Simulation summary

hexagonal Cu₃(BO₃)₂ (space group P6/m) by r2SCAN+U => atomic volume 17.3 Å³ per atom; vs observed: Cu3(BO3)2 (P-1): volume 10.25 Å³/atom (diffraction)
ZnGaGeN3 (space group P21), temperature: 300 by r2SCAN => phonon thermal conductivity κph in the direction where it is highest, from the Boltzmann equation with r2SCAN at room temperature 85.45 W/(m K), κL (avg., isotopically pure, 300 K, r2SCAN-BTE) 86.35 W/(m K), four-phonon scattering fraction for heat-carrying modes at room temperature from the Boltzmann transport equation with r2SCAN 3.4 %, r2SCAN BTE mean free path Λ50 at 50% thermal conductivity accumulation at room temperature 550.0 nm, BTE-calculated LTC along the a axis at room temperature using r2SCAN 75.63 W/(m K), component of the lattice thermal conductivity tensor along b at room temperature (DFT-r2SCAN, BTE) 85.45 W/(m K)
rhombohedral CoZn₃(011̄2) surface (space group R3) by r2SCAN => γ_surf 1.35 J/m^2
monoclinic Cr₃MnB₈ (space group Pm) by r2SCAN => magnetic moment per atom 0.00 μ_B/atom
monoclinic HgAu₂SnS₄ (space group C2/m) by r2SCAN => magnetic moment per atom 0.00 μ_B/atom
tetragonal Sr₇Bi₃O₂ (space group I4/mmm) by Ziman's formula (on r2SCAN's electron-phonon coupling, with PBEsol's spin-orbit correction) => phonon-limited TCR at room temperature 0.348 % per K
orthorhombic TiNi₈Ga₃ (space group Immm) by r2SCAN => calculated density 8.76 g/cm3, energy relative to the most stable decomposition products 27 meV/atom, cohesive energy (E_coh) 4.57 eV atom⁻¹, electronic density of states at the Fermi level N(EF) 0.44 per eV per atom
rhombohedral Y₂ThSi₁₂O₄ (space group R3̄m) by r2SCAN => magnetic moment per atom 0.00 μ_B/atom
hexagonal Nb₄As₃Se (space group P6̄m2) by r2SCAN => rigidity modulus 106 GPa, Young's modulus 262 GPa
tetragonal In₄WO₅ (space group I4/m) by r2SCAN+rVV10 => bulk modulus K 96 GPa
hexagonal LiGaGe₆(123̄0) surface (space group P6₁) by r2SCAN+rVV10 (remark: perhaps lowered by a distortion) => γ_surf 0.93 J/m^2
Sr3Ca2Ge2N6 (space group C2/c), (11-1) surface by r2SCAN => ionization energy 2.67 eV
monoclinic AgCuSb₂S₄ (space group P2₁/m) by HSE06 with spin-orbit coupling => difference between the direct and fundamental band gaps (HSE06+SOC) 0.02 eV, HSE06 band gap reduction due to spin-orbit coupling 0.03 eV
LiAlSiS4 (space group I-4) by r2SCAN => bulk modulus K 36 GPa
monoclinic Be₆Al₄Si₈C₁₁N₄ (space group Cm) by r2SCAN+rVV10 => calculated density 3.08 g/cm3, energy relative to the most stable decomposition products 51 meV/atom, cohesive energy (E_coh) 6.07 eV atom⁻¹
Na2LiTaNb2O6 (space group P3m1), (10-10) surface by r2SCAN (remark: may be polar) => γ_surf 1.71 J/m^2